First-principles data

* La2O2Cl (space group P-3m1): r²SCAN+rVV10 largest atomic moment 0.11 μB, magnetisation 0.11 T, size of the spin polarisation at Fermi level 20 %
* NiFe4Ti3O12 (space group P1): r²SCAN+U largest atomic moment 3.90 μB, magnetisation 0.56 T, lead of parallel spins over the best other order -62 meV per magnetic atom
* Cs2FeVF6 (space group Fm-3m): r²SCAN+U (remark: the magnetic order is undecided) largest atomic moment 3.53 μB, magnetisation 0.52 T, lead of parallel spins over the best other order 0.0 meV per magnetic atom
* La2CuNiO6 (space group P21/c): DFT-r2SCAN largest atomic moment 0.91 μB, magnetisation 0.06 T, size of the spin polarisation at Fermi level 21 %
* manganous oxide (space group P63/mmc): r²SCAN+U largest atomic moment 4.24 μB, magnetisation 0.00 T, lead of parallel spins over the best other order -89 meV per magnetic atom; vs experimental value: MnO (rock-salt, Fm-3m): ordered moment 4.7 μB (for Mn)
* Fe2NiAl (space group F-43m): DFT-r2SCAN largest atomic moment 2.86 μB, magnetisation 1.27 T, size of the spin polarisation at Fermi level 25 %; vs experimental value: saturation moment per atom 1.115 μB (inverse Heusler, Hg2CuTi type, SQUID magnetometry)
* ZrMnGe (space group P-62m): DFT-PBE largest atomic moment 2.80 μB, magnetisation 0.58 T, size of the spin polarisation at Fermi level 33 %, lead of parallel spins over the best other order 52 meV per magnetic atom
* LiV2O4 (space group P21): r²SCAN+U (remark: the magnetic order is undecided) largest atomic moment 1.36 μB, magnetisation 0.48 T, lead of parallel spins over the best other order 0.4 meV per magnetic atom
* NaCrF3 (space group Pnma): DFT-r2SCAN largest atomic moment 3.07 μB, magnetisation 0.00 T, lead of parallel spins over the best other order -4 meV per magnetic atom
* BaMnSbP (space group P4/nmm): DFT-r2SCAN largest atomic moment 3.92 μB, magnetisation 0.00 T, size of the spin polarisation at Fermi level 0.0 %, lead of parallel spins over the best other order -399 meV per magnetic atom
* Ba3BiMnF5 (space group P4/nmm): r²SCAN+U largest atomic moment 4.46 μB, magnetisation 0.00 T, lead of parallel spins over the best other order -160 meV per magnetic atom
* KRuO3 (space group P63/mmc): DFT-r2SCAN largest atomic moment 1.26 μB, magnetisation 0.00 T